As measured, unstrained BiVO4 (C2/c) has a static permittivity of 68 (polycrystal, microwave measurement at 5 GHz).
Q: What does PBEsol give for tetragonal zircon BiVO4 (space group I41/amd) (+0.8% biaxial strain in the (001) plane)?
A: The static k value is 44.2.

Task: estimate the r2SCAN result for BeHgZn2S4 (space group No. 160) (+0.75% uniaxial strain along [1-100]).
Answer: static k value 11.1